DFT results

PBE gives Cu2GaAlO4 (space group P-3m1) an E_form of -1.66 eV/atom.
MACE-MPA-0+D3(BJ) (machine-learned potential) predicts that Al3GaN4 (aluminum gallium nitride) (space group #221) (+1.5% biaxial strain parallel to (001)) has an average volume per atom of 8.7 Å³ per atom.
PBE gives GaAlO3 (gallium aluminum oxide) (space group #12) (in the InAlO3 lattice) an effective mass of electrons of 0.23 m_0.
LDA gives β-BiI (+3.6% biaxial strain parallel to (100), zero out-of-plane strain) a theoretical direct band gap of 0.195 eV. In experiments on BiI (C2/m), the band gap is 0.14 eV (ARPES on cleaved).
PBE predicts that HfFe5Sn2Ge2 (hafnium iron tin germanide) (space group #8) (+3% biaxial strain parallel to (100)) has a D(E) averaged from about 0.2 eV below to about 0.2 eV above E_F of 0.743 states/eV per atom, a spin polarization near the Fermi level of -30.11 %, a largest local magnetic moment (spin contribution) of 2.503 μ_B, an elastic strain energy of 18.64 meV per atom and a mean biaxial stress (tension positive) of 5.552 GPa.
PBE+U gives NaMnO2 (space group P2/c) (-2.4% biaxial strain in the (010) plane) a largest local magnetic moment (spin contribution) of 3.753 μ_B. As measured, unstrained NaMnO2 (C2/m) has an ordered moment of 2.92 μB (for Mn, neutron powder diffraction).
PBE gives K2HCl (space group #127) (in the Tl2HCl lattice) an average distance from each atom to its closest neighbor of 2.885 angstrom and an average of the 2 shortest interatomic distances from the K site of 2.754 angstrom.
r2SCAN predicts that MnCr2O4 (space group F-43m) (-2% biaxial strain in the (001) plane) has a largest local magnetic moment (spin contribution) of 3.914 μ_B.
PBE predicts that Ge2SSe (space group #166) (remark: doubtful: it includes the strain energy of another functional's geometry) has an E_form of -0.21 eV/atom.
PBEsol predicts that CoNi4Si10 (cobalt nickel silicide) (space group #87) (pressurized to 2.5 GPa) has a theoretical band-gap energy of 0.00 eV.
RPBE predicts that rutile CoF2 (remark: not the ground state) has a lowest q = 0 optical phonon frequency ν_opt (minus sign if imaginary) of 60.71 cm^-1.
PBE predicts that Cs2IBr (space group Fm-3m) (-1.6% biaxial strain in the (001) plane) (remark: without LO-TO splitting) has a top zone-centre optical mode of 65 cm^-1.